First-principles data

DFT (r2SCAN) gives Bi substituting for Cu (Bi_Cu) in güggenite (MgCu2O3) (25% Bi) a lattice constant a of 4.067 Å, a length of lattice vector b of 10.00 Å, a c-axis lattice parameter of 3.449 Å, a ⟨dNN⟩ (dopant site, 4-fold coordination) of 2.248 Å and a volume change per atom of 15.38 %.
r2SCAN+rVV10 predicts that Sb substituting for Pb (Sb_Pb) in HPb2PF10 (P-1, No. 2) (1 in 4) has a lattice constant a of 4.504 Å, a length of lattice vector b of 4.730 Å, a c-axis lattice parameter of 8.819 Å, a ⟨dNN⟩ (dopant site, 5-fold coordination) of 2.431 Å and a volume change per atom of 0.288 %.
DFT (r2SCAN) gives CaMgCu2P2 (P-3m1, No. 164) a lattice constant a of 3.963 Å and a c-axis lattice parameter of 7.358 Å.
DFT (r2SCAN) gives Sr3Ta2TiO9 (P-3m1, No. 164) a lattice constant a of 5.650 Å and a c-axis lattice parameter of 6.923 Å.
DFT (r2SCAN) gives Zr substituting for Sc (Zr_Sc) (8-fold site) in Sc5Te3 (P6_3/mcm, No. 193) (5% Zr) a lattice constant a of 8.521 Å, a c-axis lattice parameter of 5.786 Å, a ⟨dNN⟩ (dopant site, 8-fold coordination) of 3.006 Å and a volume change per atom of -0.004 %.
rVV10 gives GeC (P2/m) a lattice constant a of 5.900 Å, a length of lattice vector b of 3.343 Å, a c-axis lattice parameter of 6.873 Å, a D_calc of 4.496 g/cc, a mean NN distance of 1.678 Å and a conventional-cell β of 112.7 °.
DFT (r2SCAN) gives CsRbHCl (R3m) a lattice constant a of 4.596 Å and a c-axis lattice parameter of 22.84 Å.
DFT (r2SCAN) gives Mn2CoAl (P4mm, No. 99) a lattice constant a of 2.951 Å and a c-axis lattice parameter of 5.922 Å.
DFT (r2SCAN) gives Nb substituting for Sb (Nb_Sb) in famatinite (Cu3SbS4) (1 in 4) a lattice constant a of 5.362 Å, a c-axis lattice parameter of 10.67 Å, a ⟨dNN⟩ (dopant site, 4-fold coordination) of 2.324 Å and a volume change per atom of -0.979 %.
DFT (PBEsol) predicts that Pb substituting for Ga (Pb_Ga) in Fe4Ir2GaGe (P-4m2, No. 115) (1 in 4) has a lattice constant a of 4.149 Å, a c-axis lattice parameter of 5.954 Å, a ⟨dNN⟩ (dopant site, 8-fold coordination) of 2.653 Å and a volume change per atom of 2.521 %.
DFT (r2SCAN) predicts that SrZn3Sb3 (R-3) has a lattice constant a of 7.569 Å and a c-axis lattice parameter of 23.77 Å.
DFT (r2SCAN) gives Sn substituting for In in Sc2InC (R-3m) (1 in 7) a lattice constant a of 3.355 Å, a c-axis lattice parameter of 22.86 Å, a ⟨dNN⟩ (dopant site, 12-fold coordination) of 3.295 Å and a volume change per atom of -0.180 %.
DFT (r2SCAN) gives I substituting for Te (I_Te) (6-fold site) in a sheet of Bi3Te4 (25% I) a lattice constant a of 4.710 Å, a vertical distance between the top and bottom atoms of 10.65 Å, a ⟨dNN⟩ (dopant site, 6-fold coordination) of 3.481 Å and a change in the in-plane area per atom of 6.382 %.
DFT (r2SCAN) predicts that Zr2VCN2 (P3m1) has a lattice constant a of 3.194 Å and a c-axis lattice parameter of 7.601 Å.
DFT (PBEsol) predicts that Eu substituting for K in KNbO3 (P4mm) (25% Eu) has a lattice constant a of 3.991 Å, a c-axis lattice parameter of 3.991 Å, a ⟨dNN⟩ (dopant site, 12-fold coordination) of 2.769 Å and a volume change per atom of -0.822 %.
DFT (r2SCAN) gives Sb substituting for Mo (Sb_Mo) in Na2CrMoO4 (P2/m, No. 10) (1 in 4) (remark: doubtful) a lattice constant a of 5.468 Å, a length of lattice vector b of 3.041 Å, a c-axis lattice parameter of 5.641 Å, a ⟨dNN⟩ (dopant site, 6-fold coordination) of 2.255 Å and a volume change per atom of 4.593 %.
DFT (r2SCAN) predicts that C substituting for O (C_O) in Sc3ZnO (P6_3/m, No. 176) (1 in 6) has a lattice constant a of 6.153 Å, a c-axis lattice parameter of 5.192 Å, a ⟨dNN⟩ (dopant site, 6-fold coordination) of 2.195 Å and a volume change per atom of 1.767 %.
DFT (r2SCAN) predicts that Ba2LaRuO6 (P-1, No. 2) (remark: not the ground state) has a lattice constant a of 6.025 Å, a length of lattice vector b of 6.026 Å and a c-axis lattice parameter of 6.061 Å.
DFT (PBEsol) predicts that Li3NdBi2 (P-3m1, No. 164) has a lattice constant a of 4.657 Å, a c-axis lattice parameter of 7.360 Å, a D_calc of 7.002 g/cc, a mean NN distance of 2.889 Å and a separation of the closest pair of atoms of 2.794 Å. When it is measured, a = 4.66, c = 7.422 Å (single crystal, 200 K, single-crystal X-ray diffraction).
DFT (r2SCAN) gives Al substituting for In (Al_In) (12-fold site) in Ca3In4Ge2 (P31m, No. 157) (1 in 12) a lattice constant a of 7.558 Å, a c-axis lattice parameter of 4.531 Å, a ⟨dNN⟩ (dopant site, 12-fold coordination) of 3.255 Å and a volume change per atom of -1.364 %.
DFT (r2SCAN) predicts that Ni substituting for Pd (Ni_Pd) in Pt6PdAl (P4/mmm, No. 123) (1 in 4) has a lattice constant a of 3.898 Å, a c-axis lattice parameter of 7.805 Å, a ⟨dNN⟩ (dopant site, 12-fold coordination) of 2.748 Å and a volume change per atom of -0.790 %.
HSE06+D3 predicts that Re2SSe3 (P-1, No. 2) has a lattice constant a of 6.506 Å, a length of lattice vector b of 6.678 Å, a c-axis lattice parameter of 6.640 Å, a D_calc of 8.822 g/cc, a mean NN distance of 2.402 Å and an average interlayer distance d of 6.376 Å.
DFT (r2SCAN) gives Y substituting for Sc (Y_Sc) (site 3 of 3) in Sc5ZrRu6 (C2/m, No. 12) (1 in 10) a lattice constant a of 7.884 Å, a length of lattice vector b of 13.65 Å, a c-axis lattice parameter of 4.559 Å, a ⟨dNN⟩ (dopant site, 8-fold coordination) of 2.838 Å and a volume change per atom of 1.574 %.
DFT (r2SCAN) predicts that A15 V3Sn (Pm-3n) has a lattice constant a of 4.935 Å, a D_calc of 7.503 g/cc, a mean NN distance of 2.540 Å and a mean interatomic distance between tin and its 12 nearest neighbouring atoms of 2.759 Å. Experiment gives V3Sn (Pm-3n) a = 4.94 Å (powder).